When CuInSe2 (I-42d) is measured, the volume is 24.24 Å³/atom (diffraction). Within GGA-PBEsol, α-CuInSe2 is found to have a mean atomic volume of 24.1 Å^3/atom.
W4V2CN [P-3m1] was studied in MACE-MPA-0 (machine-learned potential), where its mean atomic volume equals 13.3 Å^3/atom.
Within MS-PBEl, Ca2SSe [R-3m] (-0.75% uniaxial strain along [0001]) is found to have a mean atomic volume of 25.4 Å^3/atom.
Within vdW-DF, Mn2N [P63/mmc] is found to have a mean atomic volume of 9.1 Å^3/atom.
Within vdW-DF3-opt1, BeZnS2 [Pmc21] is found to have a mean atomic volume of 16.6 Å^3/atom.
Within LAK, Rh7Sn [Fm-3m] is found to have a mean atomic volume of 15.2 Å^3/atom.
Experimentally, ZnS (P63mc) has a volume of 19.81 Å³/atom (diffraction). Within vdW-DF-cx, wurtzite ZnS [P63mc] is found to have a mean atomic volume of 20.0 Å^3/atom.
Within BEEF-vdW, V5Ni [P2/m] is found to have a mean atomic volume of 13.0 Å^3/atom.
In the lab, unstrained CaPdF6 (R-3) shows a volume of 14.18 Å³/atom (diffraction). CaPdF6 [Fm-3m] ((111) in-plane biaxial strain of +1%) was studied in vdW-DF-cx, where its mean atomic volume equals 18.2 Å^3/atom.
LaScIn2O6 [R-3] was studied in SevenNet-l3i5+D3(BJ) (machine-learned potential), where its mean atomic volume equals 15.2 Å^3/atom.
Tl2BaSn2Te4 [C2/m] (-1.5% uniaxial strain along [010]) was studied in MACE-MPA-0 (machine-learned potential), where its mean atomic volume equals 37.9 Å^3/atom.
WAl5 [R32] (under uniaxial strain of +3.6% in the [1-100] direction) was studied in GGA-PBEsol, where its mean atomic volume equals 15.5 Å^3/atom.
3R-MoSe2 was studied in vdW-DF-cx, where its mean atomic volume equals 20.5 Å^3/atom.
Sn2Nb2O7 [C2/m] was studied in optPBE-vdW, where its mean atomic volume equals 14.9 Å^3/atom.
Within SevenNet-l3i5 (machine-learned potential), LaLuAg2Cu2Zn6 [Imm2] ((010) in-plane biaxial strain of +0.8%) is found to have a mean atomic volume of 18.0 Å^3/atom.
Measurements on GeS2 (I-42d) find a volume of 22.88 Å³/atom (diffraction). GeS2 [I-42d] was studied in PET-OMat-S (machine-learned potential), where its mean atomic volume equals 25.6 Å^3/atom.
Within GGA-PBEsol, Au3Tl2InO6 [C2/m] is found to have a mean atomic volume of 15.7 Å^3/atom.
Within PET-MAD-S 1.6 (machine-learned potential), Fr3CsBr4F4 [Amm2] is found to have a mean atomic volume of 31.7 Å^3/atom.
Within DFT-LDA, CsI2 [C2/m] (-2% biaxial strain in the (100) plane) is found to have a mean atomic volume of 46.2 Å^3/atom.
Na2NiZnO4 [P2/m] (+1.2% uniaxial strain along [100]) was studied in r²SCAN, where its mean atomic volume equals 10.1 Å^3/atom.
Measurements on Sc2RuIn (P4/mmm) at ambient pressure find a volume of 19.23 Å³/atom (293 K, diffraction). Sc2RuIn [P4/mmm] (at 1.5 GPa) was studied in AM05, where its mean atomic volume equals 18.6 Å^3/atom.
Within MACE-MPA-0 (machine-learned potential), Ti3Nb2Co [P4/mmm] is found to have a mean atomic volume of 16.1 Å^3/atom.
Experiment gives unstrained Mn2AlB2 (Cmmm) a volume of 9.35 Å³/atom (diffraction). Within GGA-PBEsol, Mn2AlB2 MAB phase (under uniaxial strain of +1% in the [100] direction) is found to have a mean atomic volume of 8.9 Å^3/atom.
Within HISS, Al2Tl2SSe3 [P3m1] is found to have a mean atomic volume of 22.7 Å^3/atom.
Within HSE06+D3(BJ), YBi3S4Se2 [Pm] is found to have a mean atomic volume of 25.6 Å^3/atom.
Within vdW-DF-cx, Sc2HfInC [P4/mmm] (under uniaxial strain of +0.5% in the [110] direction) is found to have a mean atomic volume of 18.3 Å^3/atom.
Experiment gives Ga2O3 (C2/m) a volume of 10.44 Å³/atom (273 K, diffraction). Within DFT-LDA, β-Ga2O3 [C2/m] is found to have a mean atomic volume of 10.2 Å^3/atom.
In experiments on CsAgCl2 (Cmcm), the volume is 29.84 Å³/atom (diffraction). CsAgCl2 [P4/nmm] was studied in r²SCAN+D3(BJ)+SOC, where its mean atomic volume equals 30.8 Å^3/atom.
CuAu-ordered InGaSb2 was studied in BLYP, where its mean atomic volume equals 35.6 Å^3/atom.
CsNaGe2F6 [Pm] was studied in PBE0-1/3+SOC, where its mean atomic volume equals 24.4 Å^3/atom.
Measurements on Pb (Fm-3m) find a volume of 30.33 Å³/atom (diffraction). Within SG4, diamond-structure Pb [Fd-3m] is found to have a mean atomic volume of 41.2 Å^3/atom.
SnGe3S4 [Pm] was studied in r²SCAN+rVV10, where its mean atomic volume equals 21.9 Å^3/atom.